First-principles data

Task: estimate the r2SCAN+rVV10 result for UTaO5F (space group P-1, No. 2) (orbitals: F O Ta U).
Answer: calculated minimum vertical gap of the isolated monolayer minus its band gap 0.00 eV, single-layer E_vac − E_VBM (E_vac − EF for a metal) 9.14 eV, vacuum level offset ΔE_vac between the two sides of an isolated layer 0.00 eV, calculated Eg(monolayer) − Eg(bulk) 0.01 eV and total magnetic moment per area of an isolated single layer 0 μB per nm²

Task: estimate the the study of a defect (r2SCAN, against HSE06's band edges, with one trapped carrier's self-interaction removed) result for a Li-for-Zn substitution (LiZn) in cubic ZnS.
Answer: ΔEf of the defect at midgap under optimal growth conditions for its formation -0.13 eV

In the lab, HoPO4 (I41/amd) shows a formation enthalpy of -1972 kJ/mol (powder, 298.15 K, oxide-melt solution calorimetry).
Q: What does DFT (r2SCAN) give for HoPO4 (space group I41/amd)?
A: The heat of formation is -3.32 eV per atom.

Q: What does DFT (r2SCAN) give for an interstitial He atom (He(i)) in Y2Al2C3 (space group R-3m, No. 166)?
A: The binding energy of a single interstitial He atom is -1.96 eV, the relaxation volume Ω_rel of an interstitial helium atom is 4.1 Å^3 and the change in the cell's net magnetic moment due to a single helium interstitial is 0.00 μB.

Q: What does r2SCAN+rVV10 give for SrRhGa (space group P2_13, No. 198)?
A: The magnetization M is 0.00 μ_B/atom.

Q: What does PBEsol give for SiC: 4H-SiC with 3 N added and 1 C removed, structure a8bfc8?
A: The energy change from the start is -1.22 eV.

Task: estimate the DFT (r2SCAN) result for CsCu2Cl3 (space group Cmcm, No. 63).
Answer: crystallographic density Dx 3.83 g/cc, decomposition energy ΔEd (compound minus competing phases) 33 meV atom⁻¹ and atomisation energy per atom 3.22 eV per atom

Q: What does vdW-DF-cx give for CsRbI (space group R3m)?
A: The mean atomic volume is 69.4 A^3/atom.

Q: What does r2SCAN+rVV10 give for ZrP2S7 (space group Fddd, No. 70)?
A: The crystallographic density Dx is 2.62 g/cc, the decomposition energy ΔEd (compound minus competing phases) is -16 meV atom⁻¹ and the atomisation energy per atom is 4.20 eV per atom.

Q: What does r2SCAN+rVV10 give for CdAlBSe4 (space group I-4, No. 82)?
A: The mean atomic volume is 23.5 A^3/atom.

Q: What does DFT (r2SCAN) give for NiGeTe (space group P2_1/c, No. 14)?
A: The crystallographic density Dx is 7.52 g/cc, the atomisation energy per atom is 3.77 eV per atom and the total density of states (TDOS) at EF is 0.232 per eV per atom.

Task: estimate the DFT (r2SCAN) result for NaSrLaF6 (space group P3, No. 143).
Answer: crystallographic density Dx 4.75 g/cc, decomposition energy ΔEd (compound minus competing phases) -14 meV atom⁻¹ and atomisation energy per atom 5.43 eV per atom